Calculated properties

Task: estimate the r2SCAN+rVV10 result for Cu3ZnScTe4 in P-43m.
Answer: ρ<sub>calc</sub> 5.96 g cm⁻³, formation energy ΔE<sub>cp</sub> relative to the most competing phases 113 meV per atom and atomisation energy per atom 3.56 eV/atom

Q: What does r2SCAN meta-GGA give for a neutral missing platinum atom in CaPt<sub>8</sub> in I4/mmm (platinum chemical potential at its upper limit)?
A: The defect formation energy is 0.44 eV.

Q: What does r2SCAN meta-GGA give for the (100) facet of BeZn<sub>2</sub>Si<sub>3</sub>As<sub>6</sub> in Fdd2?
A: The surface energy σ is 0.82 J/m².

Q: What does r2SCAN+rVV10 give for Cs<sub>3</sub>In<sub>2</sub>B<sub>4</sub>N<sub>4</sub> in P3m1?
A: The total magnetic moment per atom is 0.01 μB per atom.

Task: estimate the r2SCAN+rVV10 result for ordered TlAlW<sub>1.5</sub>Mo<sub>0.5</sub>O<sub>8</sub> in P3m1.
Answer: total magnetic moment per atom 0.00 μB per atom

Q: What does HSE06 hybrid DFT give for NaGa<sub>5</sub>O<sub>8</sub> in P4<sub>3</sub>32?
A: The computed smallest direct gap is 4.49 eV, the computed band gap in the presence of spin-orbit coupling is 4.38 eV, the ρ<sub>calc</sub> is 5.76 g cm⁻³ and the formation energy ΔE<sub>cp</sub> relative to the most competing phases is 18 meV per atom.

Q: What does r2SCAN meta-GGA give for Mg5Zn7O12 in Pm?
A: The high-frequency dielectric constant ε<sub>∞</sub> (r2SCAN) is 3.50.

Q: What does r2SCAN meta-GGA give for TaMoB<sub>2</sub> in Amm2?
A: The incompressibility is 312 GPa.

Q: What does r2SCAN+U give for Ni4V9O27 in P-1?
A: The E<sub>f</sub> is -2.06 eV/atom.

Task: estimate the HSE06 hybrid DFT result for orthorhombic AgGaS<sub>2</sub>.
Answer: computed smallest direct gap 2.42 eV
In experiments on AgGaS2 (Pna21), the band gap is 2.7 eV (nanostructure, 295 K, optical absorption).

Task: estimate the r2SCAN meta-GGA result for Sc<sub>3</sub>WRe<sub>5</sub> in R-3m (species: Ag O2).
Answer: energy given off on taking up solid Ag 0.41 eV per Ag atom, relative mass increase Δm/m<sub>0</sub> for the first Ag uptake step 4.3 %, energy released on O<sub>2</sub> uptake 12.70 eV per molecule and first-step O<sub>2</sub> uptake by mass 1.0 %

Q: What does a learned potential, on slabs that it relaxed and DFT didn't give for Cu<sub>2</sub>MgGeSe<sub>4</sub> in I-4?
A: The area-weighted surface energy of the Wulff shape (MLIP-relaxed slabs, no DFT relaxation) is 0.64 J/m², the relative area of the predominant {hkl} family on the equilibrium crystal shape (ECS), from MLIP-optimized slabs without DFT reoptimization is 32 %, the flatness of the Wulff polyhedron based on surface slabs relaxed only with a machine-learned force field is 1, the Wulff shape elongation (MLIP-relaxed slabs, no DFT relaxation) is 1.06 and the equilibrium morphology sphericity (slabs optimised by ML potential, not by DFT) is 0.96.

Task: estimate the r2SCAN+rVV10 result for CsLa<sub>4</sub>InTe<sub>4</sub> in P2/m.
Answer: volume 37.6 Å³ per atom

Task: estimate the r2SCAN meta-GGA result for Pt2InSe3 in P-3m1.
Answer: incompressibility 52 GPa

Q: What does r2SCAN+rVV10 give for Sc<sub>31</sub>As<sub>10</sub>S<sub>30</sub> in P-1?
A: The E<sub>f</sub> is -1.99 eV/atom.

Task: estimate the r2SCAN+rVV10 result for Mg<sub>2</sub>GeTe<sub>4</sub> in I-4.
Answer: ρ<sub>calc</sub> 4.58 g cm⁻³, formation energy ΔE<sub>cp</sub> relative to the most competing phases 58 meV per atom and atomisation energy per atom 3.09 eV/atom

Q: What does DFT (PBEsol) give for LiCa3YMg3SeS7 in R3m?
A: The E<sub>f</sub> is -1.82 eV/atom.

Task: estimate the r2SCAN meta-GGA result for Sc<sub>4</sub>CoNi<sub>4</sub>Si in P4/m.
Answer: E<sub>f</sub> -0.45 eV/atom

Task: estimate the r2SCAN meta-GGA result for WSeS in P-6m2.
Answer: ρ<sub>calc</sub> 8.01 g cm⁻³, formation energy ΔE<sub>cp</sub> relative to the most competing phases 14 meV per atom and atomisation energy per atom 5.23 eV/atom

Task: estimate the r2SCAN+U result for Ti<sub>3</sub>Sn<sub>8</sub>TaO<sub>16</sub> in C222.
Answer: volume 15.8 Å³ per atom

Task: estimate the r2SCAN meta-GGA result for CeSmN<sub>2</sub> in R-3m.
Answer: E<sub>f</sub> -1.73 eV/atom

Q: What does r2SCAN meta-GGA give for the (101) surface of Zn3Mo2O9 in P21/m?
A: The valence band maximum below the vacuum level is 6.92 eV.

Q: What does r2SCAN meta-GGA give for CsTa28Nb16Bi8 in Amm2?
A: The total magnetic moment per atom is 0.00 μB per atom.

Q: What does r2SCAN meta-GGA give for Ba5Sn2O9 in C2?
A: The volume is 17.1 Å³ per atom.

Task: estimate the r2SCAN meta-GGA result for C54 TiGe<sub>2</sub>.
Answer: incompressibility 122 GPa

Task: estimate the r2SCAN meta-GGA result for Sr<sub>8</sub>Al<sub>12</sub>SbO<sub>24</sub>I in P-43m.
Answer: E<sub>f</sub> -3.19 eV/atom

Task: estimate the r2SCAN meta-GGA result for EuUS<sub>2</sub> in R-3m.
Answer: E<sub>f</sub> -2.05 eV/atom

Task: estimate the r2SCAN meta-GGA result for PbCdTeO<sub>6</sub> in P-31c.
Answer: E<sub>f</sub> -1.11 eV/atom

Task: estimate the r2SCAN+rVV10 result for the (11-23) surface of Zn3BeTe4 in R3m.
Answer: surface energy σ 0.56 J/m²

Q: What does r2SCAN meta-GGA give for Ba<sub>3</sub>Nb<sub>32</sub>VO<sub>56</sub> in Pm?
A: The volume is 12.5 Å³ per atom.

Q: What does r2SCANh give for Ca<sub>7</sub>Zn<sub>8</sub>NiO<sub>16</sub> in Pmn2<sub>1</sub> (NM calculation)?
A: The ρ<sub>calc</sub> is 4.96 g cm⁻³.

Q: What does r2SCAN+rVV10 give for Zn4GeTe5 in P3m1?
A: The E<sub>f</sub> is -0.41 eV/atom.